defect pyrochlore CsW2O6 by PBEsol => volume 15 Å³ per atom
Mn7Ni16Si6 [Fm-3m] by r²SCAN+rVV10 => volume 12 Å³ per atom
ScS [#194] by PBE => volume 18 Å³ per atom; vs measured: ScS (Fm-3m): volume 17.23 Å³/atom (diffraction)
CsRb2I3 [#71] by HSEsol => volume 51 Å³ per atom
Na3Cu2OsO6 [#12] by r2SCAN => volume 11 Å³ per atom
NaCu3Te2 [#166] by r²SCAN+D3 => volume 20 Å³ per atom
AgTaSiO5 [C2/c] by PBE => volume 13 Å³ per atom
TlAgHgSe3 [#8] by r²SCAN+rVV10 => volume 29 Å³ per atom
LiTlPdF6 [R-3] by r2SCAN => volume 14 Å³ per atom
Ba3WO6 [#225] by r2SCAN => volume 17 Å³ per atom
Pb2TiSiO6 [#31] by r2SCAN => volume 17 Å³ per atom
CsMnVF6 [#74] by r2SCAN => volume 16 Å³ per atom